Computed values

* monoclinic GaAlO3 (No. 12): vdW-DF2 hole mass (harmonic mean over directions) 4.180 m_e
* tetragonal ordered Hf0.5Zr0.5SiO4 (No. 82), under uniaxial strain of +2% in the [001] direction, other dimensions fixed: GGA-PBE electron effective mass 6.79 electron masses
* elpasolite Cs2AgSbCl6: LDA computed smallest direct gap 2.152 eV
* hexagonal PbSe (No. 194): r²SCAN density 6.595 g/cm³, mean distance to the nearest neighbour 2.988 Å, lattice constant a 5.176 Å, lattice constant c 6.212 Å, mean distance from the Pb site to its 4 nearest neighbours 3.018 Å; vs measured: PbSe (clausthalite, Fm-3m): density = 8.1 g/cm³ (288 K)
* orthorhombic BaPbZr2O6 (No. 25), uniaxially strained by +0.5% along [001]: PET-OMat-S (machine-learned potential) volume 15.1 Å³ per atom
* alpha-Zn3P2, uniaxially strained by +0.8% along [100]: GGA-PBE volume 18.9 Å³ per atom; vs measured: unstrained Zn3P2 (P42/nmc): volume = 18.59 Å³/atom (diffraction)
* WSTe, isolated sheet: HSE06 computed band gap 1.84 eV
* MgZnO2 (R3m): r2SCAN+D3(BJ)-ATM (remark: doubtful) hole mass (harmonic mean over directions) 0.824 m_e
* trigonal YGaN2 (No. 156): LDA volume 14.2 Å³ per atom
* antifluorite Rb2S, (001) in-plane biaxial strain of -1%: r²SCAN energy relative to the unstrained cell 0.852 meV/atom, mean in-plane stress, positive in tension -0.331 GPa
* hexagonal InSn (No. 194): revPBE density of states within about 0.2 eV of the Fermi level 0.524 states/eV per atom
* cubic ZrN (No. 225), at the lattice parameters of TiN: GGA-PBEsol density of states within about 0.2 eV of the Fermi level 0.256 states/eV per atom, mean Fermi velocity 12.28 10⁵ m/s, shear modulus (Hill average) 267.9 GPa, Young's modulus (Hill average) 709.0 GPa, elastic constant C11 1513 GPa, elastic constant C12 247.2 GPa; vs measured: unstrained ZrN (NaCl type, Fm-3m): shear modulus = 159 GPa; unstrained ZrN (fcc, Fm-3m): Young's modulus = 510 GPa
* trigonal Sc2Ge2Te5 (No. 164): GW (G0W0 from PBE) computed band gap 1.03 eV
* orthorhombic TiMo2TaTe8 (No. 25): rVV10 volume 27.3 Å³ per atom
* BiAs3Se2Te4 (Imm2), on the lattice of BiP3Se2Te4: PW91 density of states within about 0.2 eV of the Fermi level 0.521 states/eV per atom
* tetragonal NdMn2Si2 (No. 139), uniaxially strained by +2.25% along [110]: GGA-PBEsol volume 15.9 Å³ per atom; vs measured: unstrained NdMn2Si2 (I4/mmm): volume = 16.80 Å³/atom (diffraction)
* tetragonal Mn2AuAl (No. 123): MACE-MPA-0 (machine-learned potential) highest zone-centre vibration of the computed cell 244.7 cm⁻¹
* Sn3SSe2 (Immm): GGA-PBEsol formation energy -0.44 eV per atom
* monoclinic ordered MoS0.5Se1.5 (No. 10), +1.5% shear, axes [010] and [001]: HSE06@PBE computed smallest direct gap 1.671 eV
* rhombohedral BaNi2P2O8 (No. 148): GGA-PBEsol computed band gap 1.53 eV
* ZnSiO3 (Imm2), -1% uniaxial strain along [010]: GGA-PBE longest distance from Zn to its first shell of neighbours 2.046 Å, mean transverse strain 0.176 %
* rhombohedral ScAlO3 (No. 161), uniaxially strained by -1% along [1-100]: GGA-PBEsol (remark: doubtful) electron effective mass 2.54 electron masses
* delta′-NbN, (0001) in-plane biaxial strain of +1.6%: MACE-MPA-0 (machine-learned potential) (remark: without LO-TO splitting) highest zone-center phonon 619 cm⁻¹
* trigonal ordered In0.25Ga0.75Se0.75S0.25 (No. 156): LDA hole mass (harmonic mean over directions) 0.210 m_e